{"compound": "delafossite ScCuO2", "space_group": "R-3m", "system": "Cd substituting for Sc, 1 in 13", "method": "PBEsol", "calculated widest gap near the Fermi level [eV]": 2.392, "calculated gap between filled and empty levels [eV]": 0.000, "lab value": "undoped ScCuO2 (3-layer polytype, R-3m): optical gap 3.88 eV (powder, UV-vis absorption spectra)"}
{"compound": "GaNi₂AgF₈(010) surface", "space_group": "Cmmm", "system": "10.1 Å thick film", "method": "r2SCAN", "magnetic moment [μB/atom]": 0.33}
{"compound": "Au₄PdCa₅", "space_group": "P4/mmm", "method": "PET-OMAD-S (machine-learned potential)", "elastic constant C44 [GPa]": 27.95, "Poisson's ratio (Hill average)": 0.316, "longitudinal speed of sound in a polycrystal [km/s]": 3.271, "transverse speed of sound in a polycrystal [km/s]": 1.696, "elastic Debye temperature [K]": 200.6}
{"compound": "Sn₂Al₃RhLa₃(101̄0) surface", "space_group": "P6̄2m", "system": "12.9 Å thick film", "method": "r2SCAN+SOC", "density of states within about 0.2 eV of the Fermi level [states/eV per atom]": 0.543}
{"compound": "V₂ZrTe₆", "system": "ultrathin sheet", "method": "r2SCAN", "lattice constant a [Å]": 3.875, "lattice constant b [Å]": 19.18, "height between the outermost atoms [Å]": 3.586}
{"compound": "NiGa2O4", "space_group": "Imma", "system": "F substituting for O (next to 3 Ga and 1 Ni), 1 in 16", "method": "PBEsol", "remark": "not the ground state; doubtful: the moment doesn't fit the electron count, so bands are partly filled on this k-mesh", "calculated gap between filled and empty levels [eV]": 0.000}
{"compound": "Ga₃AlGe₄O₁₄", "space_group": "P1", "method": "SevenNet-l3i5 (machine-learned potential)", "shear modulus (Hill average) [GPa]": 50.88, "Young's modulus (Hill average) [GPa]": 129.7, "highest zone-centre vibration of the computed cell [cm⁻¹]": 907.7, "energy of mixing from Al2Ge2O7 and Ga2Ge2O7 in the C2/c structure [meV/atom]": 1.322, "Poisson's ratio (Hill average)": 0.274, "longitudinal speed of sound in a polycrystal [km/s]": 5.982}
{"compound": "SnCdPb₃S₅(112̄0) surface", "space_group": "R3m", "system": "8.2 Å thick film", "method": "HSE06", "calculated smallest direct gap [eV]": 2.085}
{"compound": "Ag₃GeS₄", "space_group": "Pmn2₁", "method": "r2SCAN", "lattice constant a [Å]": 7.787, "lattice constant b [Å]": 6.887, "lattice constant c [Å]": 6.659, "density [g/cm³]": 4.878, "mean distance to the nearest neighbour [Å]": 2.333, "shortest distance between two atoms [Å]": 2.229}
{"compound": "ordered In₀.₆₂₅Al₀.₃₇₅Sb", "space_group": "Cm", "system": "neutral Sbᵢ defect, 48-atom supercell, referenced to the pure elements", "method": "AM05", "remark": "doubtful: it includes the strain energy of another functional's geometry", "formation energy [eV]": 2.11}
{"compound": "Ba3Mg2As4", "space_group": "C2/m", "system": "(010) surface, 4.5 Å film", "method": "HSEsol", "calculated smallest direct gap [eV]": 1.047}
{"compound": "K2AuCoO4", "space_group": "Pm", "method": "r2SCANh", "calculated widest gap near the Fermi level [eV]": 2.948, "calculated gap between filled and empty levels [eV]": 2.948, "largest spin moment on one atom [μB]": 1.714}
{"compound": "LiAl5O8", "space_group": "P4332", "system": "neutral O interstitial, 56-atom cell, from the pure elements", "method": "r2SCAN", "formation energy [eV]": 3.02}
{"compound": "Sc4Os7Ge6", "space_group": "Im-3m", "system": "neutral Os vacancy (6-fold site), 34-atom cell, from the pure elements", "method": "PBEsol", "formation energy [eV]": 2.05}
{"compound": "GeSi₅", "space_group": "P2", "system": "neutral V_Ge defect, 48-site supercell, μ_Ge at the Ge-rich limit", "method": "PBEsol", "formation energy [eV]": 3.39}
{"compound": "Zr2Co2Au", "space_group": "P4/mbm", "system": "(100) surface, 3.4 Å film", "method": "r2SCAN+rVV10", "remark": "doubtful: it includes the strain energy of another functional's geometry", "surface energy [J/m2]": 2.01}
{"compound": "Ir₇Y₄Ge₆", "space_group": "Im3̄m", "method": "r2SCAN+SOC", "density of states within about 0.4 eV of the Fermi level [states/eV per atom]": 0.364}
{"compound": "AlHf₃CN", "space_group": "P3̄m1", "method": "HSEsol", "density of states within about 0.4 eV of the Fermi level [states/eV per atom]": 0.282}
{"compound": "Zn₂PdPt₅", "space_group": "Pbam", "system": "Cd_Zn defect, site fraction 1/8", "method": "r2SCAN+D3(BJ)", "density of states within about 0.4 eV of the Fermi level [states/eV per atom]": 0.770}
{"compound": "WC-type zirconium monotelluride", "system": "Ta_Zr defect, site fraction 1/18", "method": "r2SCAN", "lattice constant a [Å]": 3.800, "lattice constant c [Å]": 3.853, "mean distance from the doped site to its 6 nearest neighbours [Å]": 2.877, "change in volume per atom [%]": -0.708}
{"compound": "Sn₃InTi₁₂", "space_group": "Pmmm", "system": "neutral V_Ti defect (site 4 of 5), 32-atom supercell, referenced to the pure elements", "method": "LDA", "remark": "doubtful: it includes the strain energy of another functional's geometry", "formation energy [eV]": 2.09}
{"compound": "Pd₂La₂SiAs(112̄0) surface", "space_group": "P6̄m2", "system": "6.4 Å thick film", "method": "r2SCAN", "mean distance to the nearest neighbour [Å]": 2.642, "distance between the film's outermost nuclei [Å]": 4.704, "shortest distance between two atoms [Å]": 2.355}
{"compound": "Zn₆CdMgO₈", "space_group": "Pm", "system": "neutral Cdᵢ defect, periodic cell with 32 atoms", "method": "DD-r2SCANH", "calculated gap between filled and empty levels [eV]": 1.530}
{"compound": "IrSc₆As₂(101̄0) surface", "space_group": "P6̄2m", "system": "12.6 Å thick film", "method": "HSE12s", "calculated band gap [eV]": 0.00}